Calculated properties

Within SCAN, a 2D slab of Re3S4Se2 (remark: doubtful) is found to have a work function φ of 4.15 eV.

Within DFT-PBE, CrNbSe4 in Cmmm, orthorhombic is found to have a total magnetic moment per atom of 0.44 Bohr magnetons per atom.

Y2PdCdSn4 in P4/mmm, tetragonal was studied in PET-OMat-S (machine-learned potential), where its polycrystalline shear modulus in the Voigt-Reuss-Hill approximation equals 18.69 GPa, its E_VRH equals 51.17 GPa, its elastic constant C11 equals 77.97 GPa, its elastic constant C12 equals 64.48 GPa, its elastic constant C13 equals 51.53 GPa and its elastic constant C33 equals 95.60 GPa.

Ba3HfZr2O9 in P4/mmm, tetragonal was studied in DFT-PBEsol, where its cell volume per atom equals 14.5 Å³/atom.

GaAlO3 in R3c (at 10 GPa) was studied in WC, where its cell volume per atom equals 8.9 Å³/atom.

cotunnite SrF2 was studied in DFT-r2SCAN, where its computed VBM–CBM gap equals 7.76 eV.

Within PBEsol+SOC, NbMo2 in P-3m1, trigonal is found to have a computed VBM–CBM gap of 0.00 eV.

Within SevenNet-0 (machine-learned potential), MgCd2NiO4 in P3m1, trigonal is found to have a cell volume per atom of 14.6 Å³/atom.

Within MACE-MPA-0 (machine-learned potential), HfSn2GeO8 in Pmmm (+0.8% biaxial strain in the (100) plane) is found to have a total energy per atom referenced to zero strain of 1.404 meV atom⁻¹ and an average in-plane stress (σxx + σyy)/2 (tensile > 0) of 2.317 GPa.

LaErPAs in R3m, rhombohedral (uniaxial strain ∥ [0001]: +1.5%) was studied in SevenNet-0 (machine-learned potential), where its cell volume per atom equals 25.8 Å³/atom.

ZnSnS2 in Pmm2, orthorhombic was studied in DFT-PBEsol, where its ρ_calc equals 5.005 g/cm3, its average distance from each atom to its closest neighbor equals 2.544 angstrom, its lattice parameter along the a axis equals 3.874 angstrom, its lattice parameter b equals 5.381 angstrom, its c-axis lattice parameter equals 3.951 angstrom and its average Zn-site bond length (6 nearest neighbors) equals 2.776 angstrom.

WVO4 in Cmmm, orthorhombic was studied in DFT-PBE, where its total magnetic moment per atom equals 0.35 Bohr magnetons per atom.

FeCo2Ni in P2/m was studied in DFT (LDA), where its electronic density of states near the Fermi level (within about 0.2 eV) equals 0.897 states/eV per atom, its mean Fermi speed equals 2.972 10⁵ m/s, its spin polarization P close to the Fermi level equals -59.01 % and its largest single-site spin moment (m_max) equals 2.486 Bohr magnetons.

Within GW (G0W0@PBE), ordered Mg0.5Cd0.5F2 in Cmmm, orthorhombic is found to have a computed minimum direct band gap of 7.847 eV.

Within DFT-PBEsol, Al2NP in R3m, rhombohedral ((0001) plane strained biaxially by -3%) is found to have a total energy per atom referenced to zero strain of 18.48 meV atom⁻¹ and an average in-plane stress (σxx + σyy)/2 (tensile > 0) of -5.276 GPa.

Within rev-vdW-DF2, SnGeO2 in P4/nmm (+4.5% biaxial strain in the (001) plane) (remark: without LO-TO splitting) is found to have a highest Γ-point phonon frequency of 477 cm⁻¹.

rock-salt AgF in Fm-3m (+1.2% uniaxial strain along [001]) was studied in DFT (LDA), where its cell volume per atom equals 13.7 Å³/atom. Experiment gives unstrained AgF (Fm-3m) a volume of 14.89 Å³/atom (diffraction).

Ag3In3BiSb in Pmm2, orthorhombic was studied in DFT-r2SCAN (remark: doubtful: the k-mesh, or the interpolation on it, may be too coarse), where its electronic density of states near the Fermi level (within about 0.2 eV) equals 0.357 states/eV per atom.

SnGe3Si2N8 in Pm, monoclinic (uniaxial strain ∥ [100]: +0.75%) was studied in DFT-PBE, where its lattice parameter along the a axis equals 8.073 angstrom, its lattice parameter b equals 3.100 angstrom, its c-axis lattice parameter equals 8.132 angstrom, its ρ_calc equals 4.739 g/cm3, its average distance from each atom to its closest neighbor equals 1.813 angstrom and its shortest N–X distance (X in the first shell) equals 1.754 angstrom.

B1 PbSe was studied in DFT-PBEsol, where its cell volume per atom equals 28.4 Å³/atom. When it is measured, the volume is 28.71 Å³/atom (diffraction).

Within rev-vdW-DF2, Ge2Au2Te5 in P-3m1 (-2.4% uniaxial strain along [1-100], other dimensions held) is found to have a computed VBM–CBM gap of 0.00 eV.

MgAl2As2 in R-3m, rhombohedral was studied in PBE+D3(BJ), where its bulk modulus B equals 64 GPa.

Within DFT-PBE, LiAuCl2 in R-3m (remark: without LO-TO splitting) is found to have a highest Γ-point phonon frequency of 221 cm⁻¹.

Within rigid-ion Morse (force field), CaBaZr2O6 in P4mm is found to have a ΔE (vs. P4/mmm phase) of 0.00 meV atom⁻¹.

Within DFT-PBEsol, hexagonal Li3P in P6_3/mmc, hexagonal (remark: without LO-TO splitting) is found to have a highest Γ-point phonon frequency of 489 cm⁻¹.

Pb3TiO5 in I4/mcm, tetragonal was studied in RPBE+U, where its computed VBM–CBM gap equals 1.76 eV.

Within PBE+D3, In2Ga2Sb3P in R3m (-1% biaxial strain in the (0001) plane) is found to have a cell volume per atom of 30.0 Å³/atom.

Within DFT-PBE, alpha-LiIO3 ((0001) plane strained biaxially by -1%) is found to have a lattice parameter along the a axis of 5.467 angstrom, a c-axis lattice parameter of 5.288 angstrom, a ρ_calc of 4.412 g/cm3, an average distance from each atom to its closest neighbor of 1.886 angstrom, a shortest I–X distance (X in the first shell) of 1.836 angstrom and a longest I bond length in the first coordination shell of 1.836 angstrom. Experimentally, unstrained LiIO3 (P63) has a density of 4.487 g/cm³ (298 K). Experimentally, unstrained LiIO3 (α, P63) has a = 5.481, c = 5.171 Å (single crystal).

Within DFT-PBEsol, Cs4NaLiSb2Cl12 in I4/mmm (-1% uniaxial strain along [001]) is found to have a computed minimum direct band gap of 1.146 eV.

Within DFT-PBEsol, KPb2PI2 in P-6m2, hexagonal (at 2 GPa) is found to have a cell volume per atom of 31.6 Å³/atom.

Sn3HfO8 in P2/m, monoclinic was studied in DFT-PBE, where its ρ_calc equals 7.250 g/cm3, its average distance from each atom to its closest neighbor equals 2.092 angstrom, its lattice parameter along the a axis equals 4.846 angstrom, its lattice parameter b equals 3.233 angstrom, its c-axis lattice parameter equals 9.688 angstrom and its lattice angle β of the conventional cell equals 90.21 °.

ReMoO6 in Cmmm, orthorhombic ((100) plane strained biaxially by -0.75%) was studied in DFT-PBE, where its lattice parameter along the a axis equals 7.412 angstrom, its lattice parameter b equals 12.72 angstrom, its c-axis lattice parameter equals 7.533 angstrom, its ρ_calc equals 5.303 g/cm3, its average distance from each atom to its closest neighbor equals 1.880 angstrom and its shortest Mo–X distance (X in the first shell) equals 1.893 angstrom.